Simulation summary

crystal; symmetry; functional; V/N [Å³ per atom]; observed
antifluorite magnesium germanide; -; PET-OMat-S (machine-learned potential); 22.0; -
Na₄AgAu₃Te₂Se₂; Fmm2, No. 42; r²SCAN; 23.4; -
disilicon dinitride oxide; Cmc2₁, No. 36; r²SCAN; 11.9; volume 11.81 Å³/atom (diffraction)
bismuth telluride; R-3m, No. 166; MACE-MPA-0+D3(BJ) (machine-learned potential); 33.9; volume 33.95 Å³/atom (diffraction)
rhombohedral tungsten disulfide; -; PET-MAD-S 1.6+D3(BJ) (machine-learned potential); 17.9; volume 17.74 Å³/atom (diffraction)
CsPbBrCl₂ perovskite; P4/mmm, No. 123; r2SCAN+D3(BJ); 37.7; -
K2HfF6; C2/c; SevenNet-l3i5 (machine-learned potential); 15.0; -
InAlPSb; Pm, No. 6; SevenNet-l3i5 (machine-learned potential); 28.1; -
ordered Hf₀.₅Ti₀.₅N; P4/mmm, No. 123; SevenNet-l3i5 (machine-learned potential); 10.8; -
Nb₃CN₂; Immm, No. 71; PET-OMAD-S (machine-learned potential); 10.7; -
Al₃AsP₂; Cmc2₁, No. 36; GGA-PBE; 21.8; -
CrSiTe3; R-3; rev-vdW-DF2; 27.4; -
TiMoFe2; P4/mmm; EAM (force field); 13.8; -
PbSeO3; P21/m; PET-OMat-S (machine-learned potential); 16.8; volume 15.93 Å³/atom (diffraction)
ordered PdSi₀.₅Ge₀.₅; Pmc2₁, No. 26; PET-OMat-S (machine-learned potential); 15.9; -
LiTi₂S₄; Fd-3m, No. 227; GGA-PBEsol; 18.1; -